rhombohedral ZrV$_{2}$Cu$_{9}$ [R$\bar{3}$m, no. 166] | DFT (PBE) | volume: 14 Å³/atom
gamma-TiAl [P4/mmm], +1% uniaxial strain along [100] | DFT (PBE) | volume: 16 Å³/atom
Ti4CN3 [Pmmm], at 3 GPa | DFT (PBEsol) | volume: 9 Å³/atom
SrCaTiO4 [I4mm] | SevenNet-0 (machine-learned potential) | volume: 13 Å³/atom
monoclinic Sc$_{4}$In$_{3}$YN$_{8}$ [Pm, no. 6], biaxial ε$_{∥}$ = -0.8%, (001) plane | DFT (PBEsol) | volume: 12 Å³/atom
monoclinic LiAg$_{3}$Cl$_{4}$ [C2/m, no. 12], biaxial ε$_{∥}$ = +3%, (001) plane | PET-MAD-S 1.6 (machine-learned potential) | volume: 21 Å³/atom
LaTaO4 [P-4m2] | SevenNet-l3i5+D3(BJ) (machine-learned potential) (remark: doubtful) | volume: 11 Å³/atom; vs lab value: LaTaO4 (Cmc21): volume 13.72 Å³/atom (diffraction)
4H-Ge [P63/mmc], -2% biaxial strain in the (0001) plane | DFT (r2SCAN) | volume: 22 Å³/atom; vs lab value: unstrained Ge (Fd-3m): volume 22.63 Å³/atom (298 K, diffraction)